Calculated properties

We ran DFT-PBEsol on GeSi3 in Imm2 (+0.5% biaxial strain in the (010) plane) and found that its volume is 21 Å^3/atom. We ran DFT-PBEsol on Ni2Pt in Immm and found that its theoretical density is 14.31 g/cm^3, its average nearest-neighbor distance ⟨dNN⟩ is 2.539 Å, its a-axis length is 2.631 Å, its unit-cell edge length b is 3.562 Å, its c-axis length is 7.734 Å and its average of the 12 shortest interatomic distances from the Ni site is 2.574 Å. We ran DFT-PBE on AuSbS2 in R-3m and found that its DOS within ~0.2 eV of EF is 0.291 states/eV per atom and its average Fermi velocity is 7.126 10⁵ m/s. When a 2D sheet of In2SeS is calculated with PET-OMat-S (machine-learned potential), the wavenumber of the lowest-lying optical phonon at the Brillouin zone centre (negative if imaginary) is 33.33 cm^-1. We ran DFT (LDA) on Al4PAs3 in R3m (+3% biaxial strain in the (0001) plane) and found that its E(ε) − E(0) is 20.50 meV/atom and its mean in-plane stress σ∥ (positive = tensile) is 4.764 GPa. We ran WC on rutile-type SiO2 and found that its volume is 8 Å^3/atom. In experiments on it, the volume is 7.75 Å³/atom (diffraction). We ran DFT-r2SCAN on a sheet of CPH6F and found that its CBM effective mass is 0.82 m_e. When merenskyite (PdTe2) (at 1 GPa) is calculated with DFT-PBEsol, the volume is 24 Å^3/atom. When PdTe2 (P-3m1) at ambient pressure is measured, the volume is 23.90 Å³/atom (113 K, diffraction). When InGa4As5 in R3m is calculated with PET-OMat-S (machine-learned potential), the wavenumber of the lowest-lying optical phonon at the Brillouin zone centre (negative if imaginary) is 35.12 cm^-1. When Sc4In3YN8 in Pm is calculated with DFT-r2SCAN, the theoretical density is 6.103 g/cm^3, the average nearest-neighbor distance ⟨dNN⟩ is 2.279 Å, the a-axis length is 5.673 Å, the unit-cell edge length b is 3.279 Å, the c-axis length is 10.77 Å and the interaxial angle β in the conventional cell is 99.99 degrees. We ran MACE-MPA-0 (machine-learned potential) on ZrVN2 in R-3m and found that its compression modulus is 223 GPa. When Cr3Si-type Mo3Al (+1.2% biaxial strain in the (001) plane) is calculated with DFT-r2SCAN, the theoretical density is 8.471 g/cm^3, the average nearest-neighbor distance ⟨dNN⟩ is 2.555 Å, the shortest Al nearest-neighbour distance is 2.761 Å, the d_max from Al to its first coordination shell is 2.800 Å and the (001) out-of-plane strain is -0.651 %. Experiment gives unstrained Mo3Al (Pm-3n) a density of 8.619 g/cm³ (X-ray).